Relaxed structures from a DFT study of interstitial Ta in Y3Al5O12 (Ia-3d)

They can include metastable forms and reference structures, such as a clean host or a free molecule. Learned potentials proposed many of the starting structures, and made any amorphous part.

A periodic cell (Al20O48TaY12, atomic moments summing to 0.6 μB), relaxed in r2SCAN with forces of up to 0.53 eV/Å left:
81
Lattice="6.0052 6.0052 -6.0052 6.0052 6.0052 6.0052 6.0052 -6.0052 -6.0052" pbc="T T T"
O 11.665 0.576 -10.24
Al 10.589 -0.037 -9.004
O 13.27 2.384 -8.644
O 9.408 1.151 -8.475
Al 12.026 2.956 -7.546
O 8.521 3.329 -7.347
O 7.858 -0.499 -6.702
O 6.588 -4.273 -6.373
O 11.443 1.752 -6.401
O 12.641 4.158 -6.408
Y 14.896 4.542 -6.331
Y 9.096 1.439 -6.149
Al 8.951 4.413 -6.02
Al 12.005 5.975 -6.031
Al 9.017 -1.546 -5.938
O 6.783 1.56 -5.92
O 10.238 -0.396 -5.377
O 7.759 5.594 -5.391
O 13.837 6.321 -5.408
O 8.388 -2.697 -4.772
O 9.746 3.367 -4.792
Ta 6.839 2.98 -4.611
Y 11.976 2.988 -4.561
Y 6.043 -3.037 -4.52
O 6.387 -0.65 -4.273
O 12.419 0.581 -4.254
Al 4.52 3.349 -4.296
O 11.707 5.352 -4.273
O 8.56 1.34 -3.707
O 9.427 7.166 -3.652
O 15.512 4.675 -3.575
O 13.262 8.363 -3.449
Y 10.515 -0.008 -3.067
Al 7.473 0.07 -3.099
O 7.591 3.859 -3.051
Al 10.597 5.986 -3.062
Y 4.497 -0.084 -2.991
O 4.413 2.115 -3.022
Y 13.566 5.957 -3.047
Al 9.203 3.047 -2.897
Y 7.562 6.041 -2.948
O 4.832 -2.453 -2.677
O 10.853 2.299 -2.658
Al 2.78 2.755 -2.654
O 13.19 3.533 -2.677
O 8.643 -1.176 -2.54
O 9.623 4.793 -2.293
O 2.41 1.049 -2.231
O 11.733 6.565 -1.884
O 6.401 0.495 -1.781
Y 6.052 2.945 -1.659
O 5.658 5.423 -1.747
Y 12.044 8.956 -1.576
Al 12.009 2.927 -1.5
O 9.633 8.597 -1.345
O 8.515 2.562 -1.2
O 3.527 3.301 -1.105
O 10.217 0.352 -0.668
O 4.209 -0.449 -0.597
O 7.838 6.381 -0.601
O 11.459 4.149 -0.385
Al 12.058 5.895 -0.092
Al 9.124 7.466 -0.094
Al 9.049 1.463 0.028
Y 9.027 4.467 -0.029
Al 6.052 5.957 -0.009
Y 3.045 1.404 0.056
O 11.231 10.211 0.238
O 5.419 1.73 0.322
O 6.656 4.184 0.317
O 10.294 6.321 0.525
O 9.67 2.601 1.204
O 8.762 8.7 1.15
Al 6.038 2.958 1.418
O 8.658 4.75 2.335
O 4.809 3.577 2.536
Al 3.046 2.96 2.922
Al 9.05 2.956 2.934
Al 7.461 5.863 2.977
O 6.312 5.297 4.174
Al 5.982 5.982 5.971

A periodic cell (Al20O48TaY12, atomic moments summing to 2 μB), relaxed in r2SCAN with forces of up to 0.47 eV/Å left:
81
Lattice="6.0052 6.0052 -6.0052 6.0052 6.0052 6.0052 6.0052 -6.0052 -6.0052" pbc="T T T"
O 11.666 0.568 -10.257
Al 10.591 -0.045 -9.012
O 13.263 2.365 -8.643
O 9.417 1.149 -8.484
Al 12.028 2.951 -7.543
O 8.542 3.341 -7.342
O 7.846 -0.494 -6.684
O 6.61 -4.286 -6.371
O 11.443 1.752 -6.4
O 12.638 4.16 -6.41
Y 14.899 4.54 -6.352
Y 9.054 1.445 -6.129
Al 9.051 4.418 -6.06
Al 9.008 -1.543 -5.923
O 6.783 1.613 -5.908
O 10.238 -0.403 -5.381
O 7.739 5.456 -5.412
O 13.846 6.315 -5.402
O 8.371 -2.703 -4.769
O 9.745 3.387 -4.785
Ta 6.807 3.21 -4.7
Y 11.971 2.979 -4.552
Y 6.039 -3.041 -4.512
O 6.392 -0.63 -4.273
O 12.426 0.583 -4.256
Al 4.494 3.324 -4.301
O 11.709 5.357 -4.273
O 8.617 1.318 -3.693
O 9.409 7.143 -3.673
O 15.51 4.652 -3.547
O 13.268 8.367 -3.455
Y 10.518 -0.02 -3.076
Al 7.492 0.077 -3.108
Al 10.586 5.971 -3.066
Y 4.513 -0.071 -3.007
O 4.432 2.136 -2.993
O 7.561 3.807 -3.021
Y 13.565 5.964 -3.027
Al 9.191 3.016 -2.889
Y 7.555 6.014 -2.933
O 4.84 -2.44 -2.672
O 13.193 3.534 -2.668
O 10.859 2.306 -2.648
Al 2.788 2.775 -2.633
O 8.634 -1.19 -2.549
O 9.598 4.782 -2.301
O 2.423 1.057 -2.24
O 11.713 6.55 -1.877
O 6.424 0.522 -1.791
O 5.653 5.409 -1.749
Y 6.052 2.948 -1.615
Y 12.033 8.92 -1.594
Al 12.014 2.929 -1.49
O 9.618 8.575 -1.357
O 8.509 2.564 -1.179
O 3.52 3.292 -1.075
O 10.213 0.367 -0.682
O 4.24 -0.415 -0.614
O 7.832 6.368 -0.601
O 11.46 4.152 -0.374
Al 11.966 -0.023 -0.063
Al 12.065 5.926 -0.077
Al 9.114 7.457 -0.103
Al 6.025 -0.02 -0.024
Al 9.051 1.463 0.039
Y 9.036 4.464 -0.022
Al 6.037 5.96 -0.008
Y 3.018 1.397 0.059
O 11.189 10.227 0.204
O 5.43 1.733 0.321
O 6.647 4.184 0.32
O 10.294 6.333 0.533
O 8.78 8.693 1.144
O 9.679 2.601 1.211
Al 6.035 2.959 1.425
O 8.668 4.752 2.335
O 4.792 3.564 2.523
Al 3.035 2.951 2.919
Al 9.056 2.953 2.939
Al 7.469 5.867 2.975
O 6.32 5.303 4.167

A periodic cell (Al40O96TaY24, atomic moments summing to 0.6 μB), relaxed in r2SCAN with forces of up to 0.12 eV/Å left:
161
Lattice="0 0 -12.0104 0 12.0104 0 12.0104 0 0" pbc="T T T"
Al 9.026 1.478 -11.951
Y 8.996 4.506 -11.993
Al 6.004 6.001 -12
Al 12.008 6.022 -11.998
Y 2.998 7.522 -12.008
Y 8.991 10.507 -12.008
Al 11.986 11.994 -11.994
Y 3.023 1.474 -11.92
Al 2.94 4.539 -11.886
O 5.385 1.774 -11.657
O 6.62 4.219 -11.664
O 0.612 7.807 -11.628
O 11.382 10.209 -11.622
O 7.788 0.358 -11.379
O 4.198 5.657 -11.361
O 10.233 6.392 -11.416
O 1.762 11.621 -11.403
O 9.638 2.628 -10.767
O 8.406 8.634 -10.794
O 3.581 9.381 -10.797
O 2.34 3.368 -10.722
Al 6.005 3 -10.552
Y 12.006 2.998 -10.483
Y 6.002 9.007 -10.525
Al 11.998 9.004 -10.498
O 5.621 11.37 -10.253
O 11.635 0.576 -10.204
O 0.355 5.426 -10.217
O 6.377 6.608 -10.223
O 3.355 1.184 -9.628
O 8.642 4.797 -9.635
O 2.621 7.237 -9.607
O 9.372 10.768 -9.607
O 7.218 2.402 -9.402
O 4.778 3.61 -9.421
O 10.796 8.379 -9.367
O 1.193 9.615 -9.364
Al 3.004 2.972 -9.029
Al 9.02 3.002 -9.034
Al 1.478 6.041 -9.025
Y 4.514 6.024 -9.033
Al 7.509 5.998 -9.013
Y 10.493 5.993 -8.997
Al 2.985 9.01 -9.009
Al 9.005 8.99 -9.007
Y 1.48 11.997 -8.998
Al 4.484 11.964 -9.047
Y 7.489 11.995 -9.017
Al 10.501 11.977 -9.006
O 4.776 8.404 -8.66
O 7.214 9.581 -8.657
O 1.212 2.372 -8.611
O 10.817 3.623 -8.645
O 2.61 4.802 -8.457
O 9.379 1.195 -8.427
O 8.634 7.209 -8.397
O 3.344 10.783 -8.406
O 5.606 0.532 -7.847
O 6.377 5.406 -7.791
O 0.364 6.59 -7.77
O 11.63 11.402 -7.77
Y 6.013 3.006 -7.543
Al 11.997 2.989 -7.513
Al 5.998 8.989 -7.528
Y 11.998 9.005 -7.498
O 3.598 2.621 -7.295
O 8.508 3.37 -7.299
O 2.373 8.649 -7.215
O 9.637 9.342 -7.219
O 4.179 6.423 -6.656
O 7.824 11.529 -6.684
O 1.792 0.392 -6.581
O 10.187 5.62 -6.569
O 11.415 1.781 -6.372
O 0.588 4.206 -6.371
O 6.597 7.79 -6.387
O 5.376 10.185 -6.396
Y 2.866 4.583 -6.256
Al 3.07 1.492 -6.059
Y 9.061 1.466 -6.115
Al 6.012 11.921 -6.073
Al 8.931 4.465 -5.979
Al 5.967 6.041 -6.016
Al 11.968 6.021 -5.987
Al 2.983 7.534 -5.996
Y 8.99 7.485 -6.005
Y 2.995 10.513 -6.004
Al 9.032 10.472 -6.009
Al 0.007 12.007 -5.99
O 6.749 1.583 -5.92
O 5.208 4.264 -5.736
O 11.398 7.794 -5.628
O 0.601 10.229 -5.623
O 4.24 0.344 -5.427
O 7.747 5.665 -5.359
O 1.783 6.38 -5.394
O 10.219 11.633 -5.38
O 2.721 2.728 -4.806
O 9.723 3.406 -4.755
O 3.594 8.651 -4.786
O 8.402 9.358 -4.797
Ta 6.831 2.999 -4.591
Y 11.939 3.026 -4.513
Y 6.003 9.015 -4.507
Al 12.001 9.009 -4.5
Al 4.498 3.392 -4.25
O 0.364 0.625 -4.219
O 11.677 5.427 -4.208
O 5.624 6.649 -4.217
O 6.357 11.38 -4.243
O 8.514 1.365 -3.672
O 3.471 4.748 -3.563
O 9.402 7.238 -3.598
O 2.608 10.791 -3.613
O 1.209 8.4 -3.379
O 10.783 9.623 -3.384
Y 10.461 0.013 -3
Al 7.456 0.063 -3.043
O 4.371 2.183 -2.953
O 7.571 3.896 -3.031
Y 1.527 6.013 -2.998
Al 4.547 6.047 -2.966
Al 10.57 6.069 -2.988
Al 2.991 9.006 -3.006
Al 9.006 9.042 -3.018
Al 1.411 11.917 -2.989
Y 4.471 11.989 -2.974
Al 9.181 3.089 -2.859
Y 7.541 6.093 -2.928
O 10.826 2.338 -2.604
Al 2.73 2.813 -2.618
O 1.135 3.608 -2.629
O 7.226 8.447 -2.629
O 4.774 9.592 -2.631
O 8.624 10.86 -2.454
O 3.355 7.217 -2.404
O 9.603 4.84 -2.254
O 2.362 1.105 -2.197
O 6.364 0.558 -1.768
O 11.711 6.661 -1.786
O 0.265 11.341 -1.793
O 5.626 5.464 -1.736
Y 6.032 2.991 -1.618
Al 5.998 9.02 -1.498
Y 11.991 9.01 -1.491
Al 11.972 2.988 -1.44
O 8.504 2.595 -1.167
O 9.598 8.657 -1.228
O 2.38 9.38 -1.228
O 3.433 3.39 -1.065
O 10.213 0.344 -0.578
O 1.778 5.659 -0.578
O 7.797 6.394 -0.593
O 4.204 11.623 -0.602
O 5.387 7.804 -0.367
O 6.623 10.219 -0.37
O 0.551 1.777 -0.318
O 11.438 4.224 -0.324
Al 9.017 7.517 -0.001
Al 2.981 10.504 -0.007
Al 6 12.007 -0.008

A periodic cell (Al20O48TaY12, atomic moments summing to 0.7 μB), relaxed in r2SCAN with forces of up to 0.28 eV/Å left:
81
Lattice="6.0052 6.0052 -6.0052 6.0052 6.0052 6.0052 6.0052 -6.0052 -6.0052" pbc="T T T"
O 11.541 0.658 -10.194
Al 10.492 0.005 -8.979
O 13.298 2.263 -8.736
O 9.354 1.185 -8.369
O 10.845 3.514 -8.386
Al 12.162 2.64 -7.509
O 8.118 3.096 -7.256
O 7.804 -0.397 -6.547
O 6.548 -4.205 -6.358
O 12.848 3.86 -6.423
O 11.371 1.701 -6.253
Ta 10.93 4.508 -6.21
Al 8.243 4.394 -6.084
Al 9.021 -1.548 -5.974
Al 6.011 -0.042 -5.958
Y 9.019 1.467 -5.977
Y 15.046 4.482 -6.009
O 6.575 1.706 -5.556
O 10.255 -0.445 -5.353
O 13.877 6.42 -5.411
O 7.606 5.749 -5.214
O 9.309 3.539 -4.914
O 8.414 -2.693 -4.79
O 14.544 2.637 -4.747
Y 6.012 -3.006 -4.48
Al 5.989 2.945 -4.471
Y 12.309 2.791 -4.362
O 6.37 -0.661 -4.157
O 12.461 0.478 -4.113
O 11.683 5.118 -4.13
O 8.743 1.232 -3.651
O 15.407 4.785 -3.6
O 9.492 7.195 -3.622
O 7.205 3.611 -3.363
O 13.201 8.337 -3.441
O 4.8 2.404 -3.321
Al 7.573 0.034 -3.068
Y 10.566 -0.017 -2.962
Al 9.014 3.03 -3.012
Al 10.541 5.905 -3.035
Y 13.509 5.929 -2.983
Y 7.535 5.996 -3.007
Al 14.962 8.944 -2.978
Y 4.526 0.012 -2.893
Al 3.067 3.013 -2.948
O 10.829 2.432 -2.675
O 13.32 3.615 -2.507
O 8.653 -1.214 -2.426
O 2.641 1.297 -2.445
O 9.357 4.786 -2.382
O 6.592 0.927 -1.921
O 5.655 5.463 -1.765
O 11.648 6.539 -1.788
Al 12.014 3.027 -1.482
Y 5.992 3.184 -1.533
Y 11.915 8.831 -1.516
O 8.503 2.672 -1.189
O 3.665 3.374 -1.188
O 9.597 8.619 -1.23
O 3.238 -0.626 -1.086
O 10.236 0.356 -0.619
O 7.78 6.442 -0.563
O 11.403 4.216 -0.339
Al 6.266 0.516 -0.19
Y 3.074 1.38 0.007
Al 9.105 1.545 0.013
Al 9.05 7.502 0.026
Al 11.94 0.063 0.061
Y 9.026 4.526 0.05
Al 6.025 5.976 0.082
O 5.441 1.989 0.337
O 6.695 4.275 0.377
O 11.447 10.17 0.375
O 10.242 6.362 0.609
O 9.665 2.643 1.269
Al 6.046 3.118 1.519
O 8.681 4.718 2.411
O 4.812 3.637 2.653
Al 3.04 2.98 2.96
Al 7.621 5.931 3.159
O 6.439 5.352 4.338

A periodic cell (Al20O48TaY12, atomic moments summing to 0.7 μB), relaxed in r2SCAN with forces of up to 0.57 eV/Å left:
81
Lattice="6.0052 6.0052 -6.0052 6.0052 6.0052 6.0052 6.0052 -6.0052 -6.0052" pbc="T T T"
O 11.739 0.73 -10.259
Al 10.425 0.223 -9.185
O 13.226 2.392 -8.553
O 9.338 1.316 -8.252
O 11.609 -0.191 -7.777
Al 11.98 2.982 -7.468
O 8.337 3.409 -7.211
O 7.753 -0.347 -6.558
O 6.638 -4.206 -6.407
O 11.364 1.823 -6.278
O 12.616 4.15 -6.298
Y 14.959 4.561 -6.095
Al 12.026 0.033 -5.961
Y 8.989 1.528 -6.017
Al 8.928 4.487 -5.965
Al 11.91 5.868 -5.996
Al 6.018 6.003 -6.003
Al 8.866 -1.443 -5.764
O 6.642 1.819 -5.631
O 10.156 -0.329 -5.313
O 7.758 5.627 -5.349
O 14.354 2.635 -4.834
O 8.306 -2.657 -4.657
O 9.522 3.356 -4.741
Y 6 -3.005 -4.483
Al 6.07 3.025 -4.466
Y 11.97 3.006 -4.505
O 15.178 5.983 -4.407
O 6.374 -0.659 -4.303
O 12.382 0.566 -4.206
O 11.705 5.402 -4.191
O 9.389 7.221 -3.591
O 8.471 1.252 -3.384
O 13.204 8.387 -3.438
O 5.199 2.127 -3.199
O 7.154 3.723 -3.177
Al 7.481 -0.18 -3.053
Al 14.755 2.895 -3.092
Y 4.468 -0.059 -3.049
Y 7.512 6.045 -2.965
Al 10.549 6.029 -3.003
Al 9.019 8.975 -2.966
Al 14.978 9.022 -2.971
Y 10.504 0.027 -2.947
Al 9.113 3.054 -2.939
Y 13.567 5.98 -2.866
O 10.833 2.367 -2.69
O 4.776 -2.397 -2.587
O 13.159 3.626 -2.638
O 8.687 -1.262 -2.411
O 2.616 1.203 -2.42
O 9.425 4.821 -2.406
Ta 4.815 3.988 -2.114
O 6.24 0.094 -1.865
O 11.647 6.639 -1.77
Al 11.967 2.994 -1.484
Y 12.007 9.019 -1.519
Y 6.753 2.156 -1.435
O 9.638 8.635 -1.209
O 8.817 2.65 -1.117
O 3.417 3.403 -0.914
O 10.308 0.356 -0.681
O 7.805 6.364 -0.561
O 4.144 -0.429 -0.541
O 11.382 4.226 -0.384
O 7.588 0.609 0.021
Y 9.022 4.492 0.031
Al 11.985 6.033 0.004
Al 9.014 7.512 -0.016
Y 3 1.471 0.07
O 6.543 4.143 0.195
Al 9.155 1.355 0.251
O 5.312 1.702 0.33
O 11.422 10.21 0.381
O 10.227 6.405 0.621
O 9.667 2.669 1.315
Al 5.957 2.966 1.413
O 8.596 4.767 2.382
O 4.787 3.587 2.591
Al 7.491 5.968 3.012
O 6.385 5.378 4.223

A periodic cell (Al20O48TaY12, net moment 1 μB), relaxed in HSE06 with forces of up to 0.11 eV/Å left:
81
Lattice="6.0052 6.0052 -6.0052 6.0052 6.0052 6.0052 6.0052 -6.0052 -6.0052" pbc="T T T"
O 11.669 0.576 -10.236
Al 10.589 -0.042 -9.006
O 13.266 2.377 -8.647
O 9.406 1.147 -8.475
Al 12.029 2.958 -7.547
O 8.525 3.329 -7.342
O 7.863 -0.491 -6.701
O 6.583 -4.272 -6.369
O 11.444 1.757 -6.399
O 12.646 4.154 -6.404
Y 14.898 4.54 -6.329
Y 9.105 1.437 -6.158
Al 8.952 4.422 -6.021
Al 12.007 5.976 -6.032
Al 9.011 -1.545 -5.931
O 6.793 1.564 -5.924
O 10.233 -0.391 -5.376
O 7.767 5.609 -5.392
O 13.844 6.318 -5.408
O 8.382 -2.699 -4.769
O 9.744 3.36 -4.805
Ta 6.849 2.961 -4.612
Y 11.965 2.995 -4.562
Y 6.042 -3.037 -4.52
O 6.383 -0.653 -4.268
O 12.415 0.58 -4.252
Al 4.518 3.344 -4.284
O 11.71 5.352 -4.271
O 8.564 1.336 -3.714
O 9.421 7.162 -3.652
O 15.503 4.679 -3.572
O 13.258 8.368 -3.443
Y 10.517 -0.009 -3.068
Al 7.471 0.074 -3.101
O 7.591 3.852 -3.062
Al 10.595 5.985 -3.062
Y 13.566 5.957 -3.05
Y 4.498 -0.076 -2.992
O 4.402 2.11 -3.008
Al 9.205 3.045 -2.902
Y 7.559 6.033 -2.948
O 4.836 -2.451 -2.678
O 10.855 2.298 -2.664
O 13.183 3.529 -2.682
Al 2.775 2.755 -2.647
O 8.647 -1.168 -2.535
O 9.615 4.794 -2.296
O 2.404 1.047 -2.224
O 11.735 6.565 -1.887
O 6.399 0.497 -1.784
Y 6.046 2.947 -1.668
O 5.662 5.427 -1.749
Y 12.042 8.961 -1.571
Al 12.007 2.924 -1.499
O 9.633 8.602 -1.347
O 8.52 2.568 -1.199
O 3.515 3.299 -1.094
O 10.215 0.346 -0.668
O 4.209 -0.442 -0.598
O 7.845 6.377 -0.604
O 11.458 4.144 -0.383
Al 12.06 5.894 -0.09
Al 9.13 7.466 -0.097
Al 9.052 1.464 0.027
Y 9.029 4.468 -0.027
Al 6.054 5.957 -0.009
Y 3.048 1.408 0.06
O 11.239 10.2 0.241
O 5.423 1.734 0.318
O 6.656 4.182 0.313
O 10.292 6.316 0.521
O 8.768 8.701 1.141
O 9.669 2.605 1.203
Al 6.038 2.96 1.418
O 8.663 4.756 2.335
O 4.811 3.573 2.54
Al 3.043 2.962 2.922
Al 9.05 2.959 2.936
Al 7.46 5.862 2.978
O 6.307 5.295 4.169
Al 5.983 5.976 5.973

A periodic cell (Al20O48TaY12, net moment 3 μB), relaxed in HSE06 with forces of up to 0.13 eV/Å left:
81
Lattice="6.0052 6.0052 -6.0052 6.0052 6.0052 6.0052 6.0052 -6.0052 -6.0052" pbc="T T T"
O 11.67 0.572 -10.254
Al 10.59 -0.05 -9.016
O 13.258 2.358 -8.647
O 9.414 1.145 -8.482
Al 12.03 2.95 -7.544
O 8.55 3.338 -7.342
O 7.85 -0.485 -6.685
O 6.606 -4.285 -6.364
O 11.441 1.757 -6.394
O 12.643 4.155 -6.406
Y 14.895 4.537 -6.354
Y 9.05 1.446 -6.128
Al 9.053 4.422 -6.064
Al 9.001 -1.542 -5.917
O 6.786 1.626 -5.926
O 10.232 -0.398 -5.381
O 7.751 5.469 -5.417
O 13.852 6.309 -5.402
O 8.366 -2.707 -4.768
O 9.745 3.38 -4.795
Ta 6.809 3.218 -4.692
Y 11.963 2.986 -4.553
Y 6.04 -3.038 -4.512
O 6.391 -0.625 -4.269
O 12.422 0.582 -4.254
Al 4.483 3.324 -4.289
O 11.712 5.355 -4.273
O 8.64 1.307 -3.691
O 9.402 7.135 -3.675
O 15.494 4.66 -3.545
O 13.265 8.369 -3.45
Y 10.523 -0.025 -3.079
Al 7.495 0.085 -3.11
Al 10.585 5.969 -3.067
Y 4.513 -0.065 -3.008
O 4.418 2.131 -2.983
O 7.565 3.801 -3.017
Y 13.562 5.966 -3.03
Al 9.197 3.012 -2.889
Y 7.551 6.005 -2.935
O 4.846 -2.438 -2.676
O 10.866 2.304 -2.651
O 13.186 3.532 -2.671
Al 2.781 2.773 -2.624
O 8.64 -1.185 -2.543
O 9.593 4.781 -2.303
O 2.418 1.054 -2.231
O 11.715 6.552 -1.882
O 6.422 0.525 -1.795
O 5.657 5.416 -1.75
Y 6.045 2.948 -1.623
Y 12.038 8.925 -1.587
Al 12.013 2.927 -1.485
O 9.617 8.579 -1.36
O 8.518 2.568 -1.174
O 3.51 3.289 -1.065
O 10.21 0.356 -0.682
O 4.24 -0.409 -0.616
O 7.838 6.361 -0.605
O 11.462 4.15 -0.37
Al 11.967 -0.031 -0.059
Al 12.066 5.932 -0.076
Al 9.116 7.457 -0.107
Al 6.027 -0.019 -0.026
Al 9.056 1.46 0.04
Y 9.039 4.465 -0.02
Al 6.039 5.961 -0.008
Y 3.021 1.399 0.063
O 11.188 10.211 0.199
O 5.434 1.736 0.318
O 6.648 4.181 0.315
O 10.291 6.33 0.531
O 8.778 8.696 1.133
O 9.68 2.604 1.208
Al 6.037 2.96 1.424
O 8.674 4.759 2.334
O 4.794 3.561 2.525
Al 3.033 2.947 2.917
Al 9.059 2.955 2.938
Al 7.468 5.866 2.976
O 6.316 5.3 4.164

A periodic cell (Al20O48TaY12, net moment 1 μB), relaxed in DD-RSH-CAM with forces of up to 0.15 eV/Å left:
81
Lattice="6.0052 6.0052 -6.0052 6.0052 6.0052 6.0052 6.0052 -6.0052 -6.0052" pbc="T T T"
O 11.681 0.556 -10.231
Al 10.593 -0.037 -9.005
O 13.262 2.38 -8.646
O 9.405 1.145 -8.482
Al 12.033 2.958 -7.546
O 8.538 3.336 -7.334
O 7.863 -0.492 -6.69
O 6.557 -4.275 -6.365
O 11.453 1.764 -6.394
O 12.641 4.151 -6.404
Y 14.898 4.537 -6.337
Y 9.109 1.432 -6.173
O 6.805 1.57 -5.962
Al 8.976 4.435 -6.035
Al 8.999 -1.545 -5.917
O 10.224 -0.391 -5.382
O 7.775 5.6 -5.429
O 13.85 6.318 -5.42
O 8.385 -2.701 -4.758
O 9.717 3.36 -4.817
Ta 6.853 2.93 -4.6
Y 11.936 3.01 -4.565
Y 6.041 -3.038 -4.517
O 6.38 -0.637 -4.268
Al 4.511 3.339 -4.271
O 11.71 5.362 -4.276
O 12.406 0.56 -4.249
O 8.563 1.331 -3.701
O 15.519 4.684 -3.561
O 9.416 7.148 -3.646
O 13.259 8.391 -3.44
Y 10.515 -0.008 -3.071
Al 7.472 0.072 -3.1
O 7.596 3.84 -3.054
Al 10.597 5.98 -3.065
Y 13.571 5.957 -3.057
Y 4.499 -0.059 -2.996
O 4.369 2.13 -2.977
Al 9.198 3.049 -2.888
Y 7.56 6.024 -2.943
O 4.841 -2.459 -2.676
O 10.846 2.316 -2.665
O 13.178 3.506 -2.687
Al 2.764 2.75 -2.613
O 8.652 -1.161 -2.538
O 9.613 4.794 -2.309
O 2.39 1.048 -2.224
O 11.741 6.547 -1.903
O 6.399 0.486 -1.787
Y 6.047 2.946 -1.661
O 5.667 5.448 -1.748
Y 12.026 8.963 -1.585
Al 12.002 2.92 -1.498
O 9.627 8.6 -1.364
O 8.547 2.575 -1.187
O 3.471 3.292 -1.069
O 10.212 0.341 -0.651
O 4.218 -0.426 -0.592
O 7.853 6.374 -0.595
O 11.477 4.145 -0.384
Al 12.067 5.9 -0.098
Al 9.139 7.468 -0.113
Al 6.008 -0.022 -0.031
Al 9.059 1.466 0.032
Y 9.035 4.472 -0.02
Al 6.057 5.959 -0.007
Al 11.984 11.973 -0.031
Y 3.047 1.406 0.074
O 11.24 10.19 0.245
O 5.44 1.736 0.319
O 6.645 4.185 0.313
O 10.299 6.317 0.489
O 8.817 8.708 1.108
O 9.657 2.609 1.21
Al 6.041 2.962 1.417
O 8.669 4.768 2.35
O 4.806 3.553 2.531
Al 3.041 2.953 2.919
Al 9.052 2.969 2.941
Al 7.455 5.864 2.983
O 6.297 5.298 4.161

A periodic cell (Al20O48TaY12, net moment 3 μB), relaxed in DD-RSH-CAM with forces of up to 0.14 eV/Å left:
81
Lattice="6.0052 6.0052 -6.0052 6.0052 6.0052 6.0052 6.0052 -6.0052 -6.0052" pbc="T T T"
O 11.674 0.561 -10.251
Al 10.594 -0.045 -9.014
O 13.254 2.36 -8.646
O 9.41 1.142 -8.487
Al 12.033 2.949 -7.543
O 8.571 3.334 -7.339
O 7.854 -0.483 -6.672
O 6.584 -4.286 -6.363
O 11.453 1.766 -6.385
O 12.634 4.155 -6.409
Y 14.891 4.531 -6.367
Y 9.055 1.438 -6.138
Al 9.057 4.428 -6.076
O 6.798 1.635 -5.965
Al 8.994 -1.542 -5.906
O 10.226 -0.397 -5.39
O 7.76 5.473 -5.445
O 13.854 6.309 -5.418
O 8.372 -2.709 -4.759
O 9.71 3.367 -4.814
Ta 6.799 3.22 -4.675
Y 11.936 3.004 -4.556
Y 6.04 -3.041 -4.51
O 6.392 -0.603 -4.27
O 12.415 0.56 -4.251
Al 4.459 3.339 -4.272
O 11.709 5.361 -4.278
O 8.664 1.285 -3.66
O 9.399 7.122 -3.669
O 15.495 4.674 -3.531
O 13.266 8.389 -3.447
Y 10.523 -0.028 -3.084
Al 7.501 0.082 -3.108
Al 10.587 5.965 -3.066
Y 4.516 -0.051 -3.014
O 4.383 2.148 -2.969
O 7.575 3.792 -3.001
Y 13.568 5.965 -3.044
Al 9.192 3.006 -2.872
Y 7.552 5.997 -2.93
O 4.852 -2.447 -2.677
O 10.863 2.324 -2.656
O 13.184 3.509 -2.674
Al 2.769 2.761 -2.588
O 8.645 -1.186 -2.546
O 9.599 4.778 -2.315
O 2.405 1.052 -2.227
O 11.726 6.536 -1.899
O 6.421 0.518 -1.801
O 5.662 5.442 -1.748
Y 6.043 2.95 -1.626
Y 12.028 8.932 -1.592
Al 12.009 2.925 -1.485
O 9.611 8.575 -1.379
O 8.549 2.574 -1.162
O 3.473 3.281 -1.044
O 10.209 0.35 -0.665
O 4.242 -0.403 -0.606
O 7.85 6.358 -0.595
O 11.481 4.149 -0.368
Al 11.96 -0.037 -0.056
Al 12.076 5.943 -0.081
Al 9.127 7.46 -0.123
Al 6.027 -0.013 -0.032
Al 9.062 1.46 0.045
Y 9.048 4.468 -0.016
Al 6.044 5.963 -0.006
Y 3.019 1.393 0.078
O 11.175 10.197 0.195
O 5.45 1.736 0.317
O 6.635 4.181 0.311
O 10.3 6.333 0.502
O 8.815 8.708 1.095
O 9.668 2.606 1.214
Al 6.041 2.961 1.422
O 8.679 4.771 2.348
O 4.793 3.542 2.517
Al 3.033 2.937 2.914
Al 9.063 2.962 2.941
Al 7.465 5.867 2.982
O 6.309 5.305 4.161
